DFT results

α-FeP4 [P21/c] by r2SCAN+rVV10 => volume 14.3 Å³ per atom; vs observed: FeP4 (C2221): volume = 14.13 Å³/atom (diffraction)
hcp cadmium metal [#194] by optB86b-vdW => volume 21.6 Å³ per atom; vs observed: volume = 21.59 Å³/atom (diffraction)